First-principles data

Calculations on TbCsTe4 [P4/nbm] with HSE06 hybrid DFT (remark: 4f levels left out) yield a calculated least direct gap of 1.51 eV.
Calculations on SnLi2GeS4 [Cm] with HSE06 hybrid DFT yield a calculated least direct gap of 2.85 eV.
With HSE06 hybrid DFT, we obtain for CuSbS3 [Cc] a calculated least direct gap of 0.80 eV.
With PBE0, we obtain for AuAgF4 [I4/mcm] a calculated least direct gap of 4.30 eV, a density of 6.69 g/cm³ and an energy above competing phases of -109 meV/atom.
Calculations on perovskite CoTmO3 with HSE06 hybrid DFT (remark: 4f levels left out) yield a calculated least direct gap of 3.31 eV and a calculated band gap with spin-orbit coupling of 3.23 eV.
With HSE06 hybrid DFT, we obtain for BaGaAlO4 [C2] a calculated least direct gap of 5.36 eV, a density of 4.59 g/cm³ and an energy above competing phases of 10 meV/atom.
With r2SCANh, we obtain for two-layer pseudowollastonite (CaSiO3) a calculated least direct gap of 6.38 eV, a density of 2.94 g/cm³ and an energy above competing phases of 17 meV/atom. In the lab, it shows a density of 2.905 g/cm³ (α, pseudowollastonite).
With HSE06 hybrid DFT, we obtain for calciotantite (Ta4CaO11) a calculated least direct gap of 5.25 eV. When it is measured, the band gap is 4.4 eV (powder).
Calculations on Al2Cd5Te8 [I-4m2] with HSE06 hybrid DFT yield a calculated least direct gap of 1.98 eV.
With HSE06 hybrid DFT, we obtain for ZnBaCl4 [I4_1/a] a calculated least direct gap of 6.18 eV.
Calculations on wurtzite-stannite ZnCu2GeS4 with HSE06 hybrid DFT yield a calculated least direct gap of 1.83 eV, a calculated band gap with spin-orbit coupling of 1.83 eV, a density of 4.31 g/cm³ and an energy above competing phases of -14 meV/atom. As measured, it has a smallest direct gap of 2.38 eV (300 K, electrolyte electroreflectance), a band gap of 2.25 eV (wurtz-stannite, direct) and a density of 4.37 g/cm³ (orthorhombic wurtz-stannite, observed).
Calculations on Al2Ag2Te3Se [C2] with HSE06 hybrid DFT yield a calculated least direct gap of 2.07 eV.
With HSE06 hybrid DFT, we obtain for LiGe3SbTe5 [R3m] a calculated least direct gap of 1.17 eV.
With HSE06 hybrid DFT, we obtain for Sn3Rh2S3 [R-3] a calculated least direct gap of 1.10 eV.
With r2SCAN meta-GGA, we obtain for AlZn2AgO4 [I-42m] a calculated least direct gap of 1.16 eV.
With HSE06 hybrid DFT, we obtain for zircon-type TaBO4 a calculated least direct gap of 5.29 eV.
Calculations on NaMnGe2O6 [C2/c] with r2SCAN+U yield a calculated least direct gap of 1.18 eV.
With HSE06 hybrid DFT, we obtain for NdBa2SbO6 [R-3] (remark: 4f levels left out) a calculated least direct gap of 5.92 eV.
With HSE06 hybrid DFT, we obtain for spinel CoFe2O4 [Fd-3m] a calculated least direct gap of 2.25 eV.
Calculations on SnCu2BaS4 [P3_121] with HSE06 hybrid DFT yield a calculated least direct gap of 1.61 eV. Measurements on it find a band gap of 1.96 eV (powder, 295 K, diffuse reflectance).
With HSE06 hybrid DFT, we obtain for WMgYLiO6 [P2_1] a calculated least direct gap of 5.15 eV.
With HSE06 hybrid DFT, we obtain for AlKSiO4 [P31c] a calculated least direct gap of 6.30 eV, a density of 2.58 g/cm³ and an energy above competing phases of -47 meV/atom. Experiment gives AlKSiO4 (phase not stated) a density of 2.5 g/cm³.
With HSE06 hybrid DFT, we obtain for Na2Cu2HfS4 [C2/m] a calculated least direct gap of 1.06 eV, a calculated band gap with spin-orbit coupling of 1.06 eV, a density of 4.75 g/cm³ and an energy above competing phases of 9 meV/atom.
Calculations on AgZn2GaSe2S2 [Cm] with HSE06 hybrid DFT yield a calculated least direct gap of 1.46 eV.
With HSE06 hybrid DFT, we obtain for Sr3Ge2O7 [I4/mmm] a calculated least direct gap of 3.94 eV and a calculated band gap with spin-orbit coupling of 3.38 eV.
With HSEsol, we obtain for MgSr2P2 [Cmc2_1] a calculated least direct gap of 2.14 eV, a calculated band gap with spin-orbit coupling of 1.88 eV, a density of 3.32 g/cm³ and an energy above competing phases of -32 meV/atom.
Calculations on FeCu2SiS4 [Pmn2_1] with HSE06 hybrid DFT yield a calculated least direct gap of 2.61 eV.
Calculations on MgAg2SiSe4 [I-42m] with HSE06 hybrid DFT yield a calculated least direct gap of 1.86 eV.
Calculations on In2BeO4 [Pnma] with HSE06 hybrid DFT yield a calculated least direct gap of 3.38 eV.
Calculations on InZn2NaTe4 [I-42m] with HSE06 hybrid DFT yield a calculated least direct gap of 1.92 eV.
With HSE06 hybrid DFT, we obtain for AlSiCN [P3m1] a calculated least direct gap of 5.39 eV.
With HSE06 hybrid DFT, we obtain for CrIn3O6 [R-3] a calculated least direct gap of 3.03 eV and a calculated band gap with spin-orbit coupling of 2.99 eV.